Simulation summary

Crystal & Space group & Case & Method & Magnetization M [μB per atom] & experimental value \\
\hline
monoclinic iron monosilicide (FeSi) & P2$_{1}$/c, monoclinic & - & PBEsol+SOC & 0.40 & FeSi (phase not stated): saturation moment per atom = 0.1 μB (5 K, disordered alloy, per Fe atom, magnetisation measurements) \\
tetragonal Mn$_{2}$GdSi$_{2}$ & I4/mmm, tetragonal & - & optPBE-vdW & 2.09 & saturation moment per atom = 0.9 μB (tetragonal ThCr2Si2-type, 5 K, vibrating sample magnetometry) \\
rhombohedral Ga$_{4}$Co$_{3}$Pt & R3, rhombohedral & on the lattice of PtPd3Ga4 & r²SCAN & 0.45 & - \\
tetragonal HoNaRb$_{2}$F$_{6}$ & I4/m, tetragonal & - & HSE06 & 0.40 & - \\